When AlAs<sub>2</sub>B<sub>5</sub>N<sub>4</sub> (space group R3, No. 146) (keeping the B<sub>5</sub>AlN<sub>4</sub>P<sub>2</sub> lattice) is calculated with r²SCAN, the mean distance to the nearest neighbour is 1.622 Å and the mean distance from the As site to its first shell of neighbours is 1.999 Å.
We ran HISS on AgAu<sub>8</sub> (space group I4/mmm, No. 139) (-0.5% [110] uniaxial strain) and found that its calculated band gap is 0.00 eV.
We ran OFR2 on CaSe<sub>2</sub> (space group Pna2<sub>1</sub>, No. 33) and found that its formation energy is -1.35 eV per atom.
When AsGaInN (space group Pmm2, No. 25) is calculated with GGA-PBEsol, the density of states within about 0.4 eV of the Fermi level is 0.087 states/eV per atom.
When CoNiAl2 (space group Pmma) (+1% biaxial strain in the (010) plane) is calculated with EAM (force field), the energy relative to the unstrained cell is 1.878 meV/atom and the mean in-plane stress, positive in tension is 2.680 GPa.
When epsilon-Au<sub>3</sub>In is calculated with HISS, the volume is 18.3 Å³ per atom. As measured, it has a volume of 17.98 Å³/atom (diffraction).
When CoPdPtSi<sub>3</sub> (space group P4mm, No. 99) (under an applied pressure of 20 GPa) is calculated with MACE-MPA-0 (machine-learned potential) (remark: doubtful: it relaxed to a cell whose proportions differ from the given one's by over 8%), the volume is 12.1 Å³ per atom.
When Ag8Co (space group I4/mmm) is calculated with SevenNet-l3i5 (machine-learned potential) (remark: not the ground state), the shear modulus (Hill average) is 29.55 GPa, the Young's modulus (Hill average) is 81.35 GPa, the elastic constant C11 is 158.8 GPa, the elastic constant C12 is 72.02 GPa, the elastic constant C13 is 98.84 GPa and the elastic constant C33 is 130.0 GPa.
When Al<sub>6</sub>CuRu<sub>2</sub> (space group C2/m, No. 12) (C2/m ordering) is calculated with HSE06 (remark: doubtful: it includes the strain energy of another functional's geometry), the energy relative to the Immm order is 0.913 meV/atom.
When Hg7S2Te5 (space group R3m) is calculated with Stillinger-Weber (force field), the shear modulus (Hill average) is 16.02 GPa, the Young's modulus (Hill average) is 43.25 GPa, the elastic constant C11 is 71.63 GPa, the elastic constant C12 is 38.04 GPa, the elastic constant C13 is 34.69 GPa and the elastic constant C33 is 74.47 GPa.
When Co<sub>3</sub>Cu<sub>2</sub>Ni<sub>2</sub> (space group R3m, No. 160) (under an applied pressure of 3 GPa) is calculated with r²SCAN, the lattice constant a is 2.464 Å, the lattice constant c is 42.87 Å, the density is 9.312 g/cm³, the mean distance to the nearest neighbour is 2.448 Å, the shortest distance from Cu to its first shell of neighbours is 2.464 Å and the longest distance from Cu to its first shell of neighbours is 2.542 Å.
When Cd<sub>2</sub>PbSSe<sub>2</sub> (space group Cm, No. 8) (keeping the HgCd<sub>2</sub>SSe<sub>2</sub> lattice) is calculated with optB86b-vdW, the hole mass (harmonic mean over directions) is 0.873 m_e.
When F<sub>6</sub>FeK (space group R-3, No. 148) is calculated with GGA-PBEsol (remark: without LO-TO splitting), the highest zone-center phonon frequency is 674 cm⁻¹.
We ran BEEF-vdW on IrTa (space group Pnma, No. 62) and found that its formation energy is -0.56 eV per atom.
We ran HSE06 on LiTiPtGa (space group F-43m) and found that its calculated smallest direct gap is 2.223 eV, its hole mass (harmonic mean over directions) is 0.891 m_e and its median energy of the optical transitions is 3.529 eV.
When AlCoNiPd<sub>3</sub> (space group P-6m2, No. 187) is calculated with r²SCAN, the density of states within about 0.2 eV of the Fermi level is 0.597 states/eV per atom, the spin polarisation near the Fermi level is -48.58 % and the largest spin moment on one atom is 2.279 μB.